CaAg2S2 (P-3m1) by GW (G0W0@r2SCAN) → calculated lowest direct bandgap 1.743 eV
(112̄0)-oriented K₄BeP₂ surface (R3̄m), 8.3-Å-thick slab by DFT-HSE06 → calculated lowest direct bandgap 0.805 eV
(100)-oriented In₂AlAs₂Sb surface (I4̄m2), 4.3-Å-thick slab by HISS+SOC → calculated lowest direct bandgap 1.923 eV
(010)-oriented K₂CuNbSe₄ surface (Fddd), 13.4-Å-thick slab by BEEF-vdW → calculated lowest direct bandgap 1.411 eV
barite (barium sulphate), (001) slab, 10.7-Å-thick slab by r2SCAN+D3(BJ)-ATM → calculated lowest direct bandgap 6.144 eV
Cs2RuO2Cl4 (I4/mmm), (100) surface, 10.9 Å film by DFT-HSE06 → calculated lowest direct bandgap 2.844 eV
Cd₂HgS₂Se (Cmc2₁) by DFT-HSE06 → calculated lowest direct bandgap 1.351 eV
(100)-oriented BeZnS₂ surface (Pna2₁), 12.4-Å-thick slab by SCAN+rVV10 → calculated lowest direct bandgap 3.616 eV
(100)-oriented Cd₅STe₄ surface (Imm2), 9.0-Å-thick slab by DFT-HSE06 → calculated lowest direct bandgap 2.255 eV
(112̄0)-oriented AcScTeO₆ surface (P312), 5.4-Å-thick slab by DFT-HSE06 → calculated lowest direct bandgap 4.088 eV
2H-cadmium diiodide (P3̄m1) by DFT (LDA) → calculated lowest direct bandgap 2.321 eV [experiment: CdI2 (P63mc): smallest direct gap 3.8 eV (at an unstated temperature, by optical reflectivity, on a single crystal)]
aluminum monophosphide (AlP) (P4₂/mnm), (001) slab, 7.8-Å-thick slab by HISS → calculated lowest direct bandgap 3.339 eV [experiment: bulk AlP (phase not stated): smallest direct gap 3.62 eV (77 K)]